Computed values

crystal; symmetry; case; experiment; theory; remark; result
SnSTe; P21/c; -; -; HSE06+D3(BJ); -; calculated bandgap energy 1.46 eV
ZrSn2Ga; I4/mmm; -; -; DFT-r2SCAN; -; calculated bandgap energy 0.00 eV
Ru5Ni; P4/mmm; -; -; DFT-PBEsol; -; E_form 0.14 eV/atom
MgZn2O3; P3m1; -; -; BEEF-vdW; -; average volume per atom 12.5 Å^3/atom
Ba3Sb2O8; R-3m; +2.4% biaxial strain in the (0001) plane, other dimensions held; -; PBEsol+D3; -; calculated smallest direct gap 2.690 eV
Hf3Rh; Fm-3m; on the lattice of Nb3Rh; -; DFT-HSE06; -; calculated bandgap energy 0.00 eV
Cu3PTe4; P-43m; -; -; DFT-r2SCAN; "metallic, and in good metals electrons carry most of the heat; the lattice part leaves out scattering by electrons, so may be too high"; "minimum optical phonon frequency ω_min at the Γ point (imaginary modes negative) 53.82 cm⁻¹; direction-averaged lattice contribution to the thermal conductivity at room temperature 5.868 W/mK; average κL at room temperature (isotopically pure) 5.954 W/mK"
Cd2Sn2AsBiSb2; C2; -; -; DFT-r2SCAN; -; average volume per atom 33.9 Å^3/atom
RbKCdO2; I4mm; -; -; DFT-PBEsol; -; average volume per atom 22.5 Å^3/atom
MgAl4As4Se; R3m; -; -; PET-OMAD-S+D3(BJ) (machine-learned potential); -; E_form -0.50 eV/atom
CdPbGeO4; Pmc21; +1.6% biaxial strain in the (100) plane, other dimensions held; -; DFT-r2SCAN; -; "density of states within about 0.4 eV of the Fermi energy 0.107 states/eV per atom; E(ε) − E(0) 3.616 meV per atom; avg. in-plane stress (+ = tension) 2.504 GPa"
CoBiS; Pmn21; +2.25% biaxial strain in the (010) plane; -; DFT-r2SCAN; -; "d_max from Co to its first coordination shell 2.593 Å; strain along the (010) plane normal -1.723 %"
RbF2; I4/mmm; on the lattice of CsF2; -; DFT-HSE06; without LO-TO splitting; top zone-centre optical mode 439 cm⁻¹
ordered Mg0.8Zn0.2S0.8Se0.2; R3m; -; -; DFT-r2SCAN; -; average volume per atom 22.7 Å^3/atom
HfSeS; P3m1; 1 + 1 superlattice; -; HSE06+D3(BJ); -; calculated bandgap energy 1.42 eV
Bi2Pd; C2/m; -; Bi2Pd (I4/mmm): volume = 24.46 Å³/atom (diffraction); DFT-PBEsol; -; average volume per atom 24.1 Å^3/atom